Simulation summary

In experiments on BPO4 (I-4), a = 4.342, c = 6.645 Å (tetragonal).
Task: estimate the RPBE result for cristobalite-like boron phosphate.
Answer: lattice constant a 4.495 Å and unit-cell parameter c 6.753 Å

When BaB6 (Pm-3m) is measured, a = 4.289 Å (cubic).
Task: estimate the r²SCAN result for BaB6 (Pm-3m).
Answer: lattice constant a 4.276 Å

As measured, CdGeP2 (I-42d) has a = 5.741, c = 10.775 Å.
Q: What does GGA-PBE give for chalcopyrite cadmium germanium phosphide (#122)?
A: The lattice constant a is 5.801 Å and the unit-cell parameter c is 10.979 Å.

Experimentally, Si2ON2 (Cmc21) has a = 8.891, b = 5.478, c = 4.83 Å (diffraction, on the paper's own axes).
Task: estimate the DFT-LDA result for Si2ON2 (Cmc21).
Answer: lattice constant a 8.860 Å, unit-cell edge length b 5.482 Å and unit-cell parameter c 4.833 Å

In experiments on ZnF2 (P42/mnm), a = 4.7, c = 3.13 Å (rutile).
Task: estimate the AM05 result for rutile ZnF2 (P42/mnm).
Answer: lattice constant a 4.743 Å and unit-cell parameter c 3.134 Å

Experimentally, CdCr2Se4 (Fd-3m) has a = 10.721 Å (spinel).
Task: estimate the r2SCAN0 result for cadmium chromium selenide spinel.
Answer: lattice constant a 10.788 Å

When PtSi (Pnma) is measured, a = 5.595, b = 3.603, c = 5.932 Å (diffraction, on the paper's own axes).
Task: estimate the HSE result for orthorhombic PtSi (Pnma).
Answer: lattice constant a 5.774 Å, unit-cell edge length b 3.431 Å and unit-cell parameter c 6.028 Å

As measured, Ca2MgSi2O7 (P-421m) has a = 7.835, c = 5.01 Å (akermanite, single crystal, X-ray diffraction).
Task: estimate the r²SCAN result for tetragonal dicalcium magnesium disilicate (Ca₂MgSi₂O₇) (#113).
Answer: lattice constant a 7.821 Å and unit-cell parameter c 4.984 Å

Measurements on CaCO3 (R-3c) find a = 4.99, c = 17.1 Å (calcite).
Task: estimate the optB86b-vdW result for calcite calcium carbonate (#167).
Answer: lattice constant a 5.014 Å and unit-cell parameter c 16.866 Å

When GdNi (Cmcm) is measured, a = 3.778, b = 10.334, c = 4.238 Å (295 K, on the paper's own axes).
Task: estimate the r2SCAN+rVV10 result for GdNi (Cmcm).
Answer: lattice constant a 3.748 Å, unit-cell edge length b 10.285 Å and unit-cell parameter c 4.152 Å

In the lab, Hf5Sn3 (P63/mcm) shows a = 8.376, c = 5.737 Å (diffraction).
Q: What does HSE give for hexagonal Hf₅Sn₃ (#193)?
A: The lattice constant a is 8.411 Å and the unit-cell parameter c is 5.709 Å.

In the lab, IrO2 (P42/mnm) shows a = 4.498, c = 3.154 Å (powder, X-ray diffraction peak positions).
Q: What does LAK give for tetragonal iridium oxide (IrO₂) (#136)?
A: The lattice constant a is 4.538 Å and the unit-cell parameter c is 3.192 Å.

In experiments on HgGa2Se4 (I-4), a = 5.715, c = 10.78 Å (defect chalcopyrite, 298 K).
Q: What does BEEF-vdW give for defect chalcopyrite mercury gallium selenide (#82)?
A: The lattice constant a is 5.932 Å and the unit-cell parameter c is 11.056 Å.

As measured, BaSn5 (P6/mmm) has a = 5.368, c = 7.097 Å (hexagonal, AlB2-derived variant, 300 K, powder x-ray diffraction with Si internal standard).
Task: estimate the SCAN result for hexagonal BaSn₅ (#191).
Answer: lattice constant a 5.391 Å and unit-cell parameter c 7.132 Å

Experimentally, USi2 (I41/amd) has a = 3.98 Å (X-ray diffraction).
Task: estimate the rVV10 result for alpha-uranium disilicide.
Answer: lattice constant a 3.932 Å and unit-cell parameter c 14.267 Å

In experiments on SrO2 (I4/mmm), a = 3.567, c = 6.616 Å (tetragonal CaC2 type).
Task: estimate the r2SCAN+D3 result for tetragonal strontium peroxide (SrO₂) (#139).
Answer: lattice constant a 3.526 Å and unit-cell parameter c 6.635 Å

As measured, MnCr2S4 (Fd-3m) has a = 10.07 Å (spinel).
Q: What does vdW-DF3-opt2 give for spinel manganese thiochromite?
A: The lattice constant a is 9.956 Å.

When MnS (F-43m) is measured, a = 5.611 Å (zincblende).
Q: What does DFT-LDA give for beta-manganese sulfide?
A: The lattice constant a is 4.868 Å.

In the lab, TbPO4 (I41/amd) shows a = 6.94, c = 6.068 Å (tetragonal).
Q: What does r2SCAN0 give for zircon-type terbium phosphate?
A: The lattice constant a is 6.894 Å and the unit-cell parameter c is 6.019 Å.

In the lab, TiF3 (R-3c) shows a = 5.426, c = 13.634 Å (VF3 type).
Q: What does r2SCAN-L give for rhombohedral titanium trifluoride?
A: The lattice constant a is 5.315 Å and the unit-cell parameter c is 13.831 Å.

Q: What does LAK give for cubic BST50 (BaSrTi₂O₆) (#225)?
A: The lattice constant a is 7.967 Å.

Q: What does vdW-DF3-opt2 give for cubic Ru₂VSi (#225)?
A: The lattice constant a is 5.902 Å.

In experiments on NaAl11O17 (P63/mmc), a = 5.602, c = 22.626 Å (diaoyudaoite, single crystal).
Q: What does r2SCAN+D4 give for NaAl11O17 (P63/mmc)?
A: The lattice constant a is 5.584 Å and the unit-cell parameter c is 22.527 Å.

Experiment gives Rb(H2SeO3)(HSeO3) (P212121) a = 5.919, b = 6.252, c = 17.951 Å (diffraction, on the paper's own axes).
Task: estimate the PBE+D3 result for orthorhombic Rb(H₂SeO₃)(HSeO₃) (#19).
Answer: lattice constant a 5.953 Å, unit-cell edge length b 6.300 Å and unit-cell parameter c 17.872 Å

Measurements on TlInTe2 (I4/mcm) find a = 8.494 Å.
Q: What does r²SCAN give for tetragonal TlInTe2 (I4/mcm)?
A: The lattice constant a is 8.659 Å and the unit-cell parameter c is 7.277 Å.

Experimentally, PbCO3 (Pnma) has a = 5.19 Å (oP20, on the paper's own axes).
Q: What does HSE give for aragonite-type lead carbonate?
A: The lattice constant a is 6.235 Å, the unit-cell edge length b is 5.189 Å and the unit-cell parameter c is 8.502 Å.

Measurements on Nb3Sn (Pm-3n) find a = 5.289 Å.
Q: What does r2SCAN0 give for cubic niobium-tin?
A: The lattice constant a is 5.278 Å.

In experiments on KHF2 (I4/mcm), a = 5.67, c = 6.81 Å (tetragonal).
Q: What does optB86b-vdW give for α-potassium bifluoride?
A: The lattice constant a is 5.647 Å and the unit-cell parameter c is 6.733 Å.

When LaB6 (Pm-3m) is measured, a = 4.157 Å (cubic hexaboride, 300 K, powder XRD).
Task: estimate the vdW-DF3-opt2 result for cubic lanthanum hexaboride (LaB₆) (#221).
Answer: lattice constant a 4.140 Å

As measured, SrZrO3 (Pnma) has a = 4.101 Å (perovskite, on the paper's own axes).
Q: What does optB88-vdW give for SrZrO3 (Pnma)?
A: The lattice constant a is 5.857 Å, the unit-cell edge length b is 8.230 Å and the unit-cell parameter c is 5.806 Å.

Experiment gives Ni2TaAl (Fm-3m) a = 5.949 Å (Cu2MnAl type).
Task: estimate the r2SCAN+rVV10 result for Ni2TaAl (Fm-3m).
Answer: lattice constant a 5.920 Å

Measurements on B4C (R-3m) find a = 5.6, c = 12.07 Å.
Q: What does DFT-LDA give for rhombohedral boron carbide (#166)?
A: The lattice constant a is 5.575 Å and the unit-cell parameter c is 11.966 Å.